Task: estimate the r²SCAN result for VPt2Al3 (P21/m, No. 11).
Answer: volume 15 Å³/atom

Task: estimate the r2SCANh result for NbO2 (P-1, No. 2).
Answer: volume 14 Å³/atom
In the lab, NbO2 (I41/a) shows a volume of 11.71 Å³/atom (diffraction).

Q: What does r²SCAN give for MgNbFe2P2 (P4/nmm, No. 129)?
A: The volume is 14 Å³/atom.

Q: What does r²SCAN give for Sr2Mg3S5 (I4/mmm)?
A: The volume is 24 Å³/atom.

Task: estimate the r²SCAN result for Mn4Ir3Ga (Pmmm, No. 47).
Answer: volume 14 Å³/atom

Task: estimate the r²SCAN result for rock-salt BaO.
Answer: volume 21 Å³/atom

Task: estimate the r²SCAN result for In2Hf2(Se2)(P2Se6)Se4 (P-1).
Answer: volume 27 Å³/atom

Task: estimate the r2SCAN+U result for CaTiP2O6 (P312, No. 149).
Answer: volume 13 Å³/atom

Q: What does r2SCAN+rVV10 give for Pd5Te4 (P21/c)?
A: The volume is 22 Å³/atom.

Task: estimate the r²SCAN result for MnCoNiAl (Pmmm, No. 47).
Answer: volume 12 Å³/atom

Task: estimate the r²SCAN result for Fe2PdSn (P3m1, No. 156).
Answer: volume 16 Å³/atom

Task: estimate the r²SCAN result for CoPd5Ge2Si (Amm2, No. 38).
Answer: volume 14 Å³/atom